## MgMn (space group No. 221)
PBEsol results
remark: not the ground state
net magnetic moment μ: 1.71 μB per atom

## MgFe12Cd12Al4 (space group No. 217)
PBE results
net magnetic moment μ: 0.95 μB per atom

## L12 Co3Pt, at 15 GPa
PBEsol results
net magnetic moment μ: 1.33 μB per atom

## LiPCrO4 (space group Pnma)
PBE+U results
net magnetic moment μ: 0.00 μB per atom

## Cu3Co2Ni (space group P-3m1)
optB86b-vdW results
net magnetic moment μ: 0.53 μB per atom

## Fe2PtNi (space group P2/m)
r²SCAN results
net magnetic moment μ: 1.76 μB per atom

## Mn2Pd3Ag3 (space group No. 107), +1.5% uniaxial deformation along [001], cell otherwise fixed
PBE results
net magnetic moment μ: 1.10 μB per atom

## Sr2CoAu2O6 (space group No. 139)
r²SCAN results
net magnetic moment μ: 0.00 μB per atom

## MnC2O6 (space group P21/c), +2.4% biaxial strain in the (001) plane
r2SCAN+D3(BJ) results
net magnetic moment μ: 0.33 μB per atom

## MnCoPt4Al2 (space group No. 166), at 5 GPa
LDA results
net magnetic moment μ: 0.69 μB per atom

## CuSeO4 (space group No. 63)
PBEsol results
net magnetic moment μ: 0.17 μB per atom

## cubic perovskite BaRuO3
PBEsol results
remark: doubtful
net magnetic moment μ: 0.34 μB per atom
lab value: saturation moment per atom = 0.16 μB (3C cubic perovskite)

## Fe2ZrWO8 (space group No. 38)
HSE06 results
remark: not the ground state
net magnetic moment μ: 0.83 μB per atom

## AgCrO2 (space group No. 12), ε_biax = -0.75% in the (010) plane
LDA results
net magnetic moment μ: 0.00 μB per atom

## MgCuZn4O6 (space group No. 156), using the MgCdZn4O6 cell parameters
PBE results
net magnetic moment μ: 0.05 μB per atom

## ZnCr2O4 (space group I41/amd), +2.25% biaxial strain in the (001) plane
PBEsol results
net magnetic moment μ: 0.00 μB per atom

## CdS2V2O10 (space group No. 70)
r²SCAN results
net magnetic moment μ: 0.25 μB per atom

## Pb3SnRu2O9 (space group No. 123), ε_biax = +2% in the (100) plane
WC results
net magnetic moment μ: 0.21 μB per atom

## CdMn3Te4 (space group No. 164)
PBE results
remark: not the ground state
net magnetic moment μ: 1.61 μB per atom

## NbMnN (space group I41md), +1% biaxial strain in the (001) plane
PBEsol results
net magnetic moment μ: 0.00 μB per atom

## MnPtPdNi (space group No. 47), under +5.4% shear between [001] and [100]
LDA results
net magnetic moment μ: 1.05 μB per atom

## MnFeCoNi (space group Pmm2), +1.6% biaxial strain in the (001) plane
LDA results
remark: doubtful: the cells may be in different spin or electronic states, so their differences needn't come from the stated change
net magnetic moment μ: 0.46 μB per atom
lab value: unstrained MnFeCoNi (fcc, Fm-3m): saturation moment per atom = 0.19 μB (as-cast, not at 0 K)

## MnFeNi6 (space group No. 123)
PBE results
net magnetic moment μ: 1.25 μB per atom

## Sr2CoMoO6 (space group No. 225), at 2 GPa
vdW-DF-cx results
net magnetic moment μ: 0.10 μB per atom